{"formula": "A-La2O3", "case": "-1% [0001] uniaxial strain", "experiment": "unstrained La2O3 (P-3m1): band gap = 6.0 eV (approximate)", "xc": "HSE06@PBE", "calculated bandgap [eV]": 5.75}
{"formula": "CrLiS2", "sg": "#164", "xc": "PBE", "remark": "not the ground state", "calculated bandgap [eV]": 0.76}
{"formula": "ordered W0.25Mo0.75S2", "sg": "#44", "xc": "optB86b-vdW", "calculated bandgap [eV]": 0.77}
{"formula": "rutile GeO2", "sg": "#136", "case": "-1% isotropic strain within the (100) plane", "experiment": "unstrained GeO2 (rutile, P42/mnm): band gap = 4.68 eV (10 K, optical absorption)", "xc": "HSE06", "calculated bandgap [eV]": 3.86}
{"formula": "LiBiPb2O6", "sg": "P4/mmm", "xc": "LDA", "calculated bandgap [eV]": 0.00}
{"formula": "ordered In0.5Al0.5N", "sg": "#156", "case": "+2.25% [1-100] uniaxial strain", "experiment": "In0.5Al0.5N (alloy, wurtzite, P63mc): optical gap = 2.56 eV (film, sputtered on sapphire, degenerate n-type 10^20-10^21 cm-3, Burstein-Moss shifted)", "xc": "GW (G0W0@PBE)", "calculated bandgap [eV]": 1.75}
{"formula": "ordered SnS1.25Se0.75", "sg": "#8", "experiment": "SnS1.25Se0.75 (alloy, P-3m1): optical gap = 1.71 eV (300 K, piezoreflectance)", "xc": "GLLB-SC", "calculated bandgap [eV]": 1.26}
{"formula": "Ga2La", "sg": "#191", "case": "+1.5% isotropic strain within the (0001) plane", "experiment": "unstrained Ga2La (P6/mmm): band gap = 0 eV (a metal, no gap)", "xc": "r2SCAN", "calculated bandgap [eV]": 0.00}
{"formula": "AlCu2InO4", "sg": "#10", "case": "lattice parameters set to ScCu2InO4 values", "xc": "PBE", "calculated bandgap [eV]": 0.54}
{"formula": "Ga2O3", "sg": "#148", "experiment": "Ga2O3 (C2/m): band gap = 4.9 eV (bulk)", "xc": "MS2", "calculated bandgap [eV]": 2.91}
{"formula": "Li2CoRhO4", "sg": "C2/m", "xc": "HSE03", "calculated bandgap [eV]": 2.85}
{"formula": "GeSeSnTe", "sg": "#31", "case": "+0.75% [100] uniaxial strain", "xc": "GW (G0W0@PBE)", "calculated bandgap [eV]": 0.53}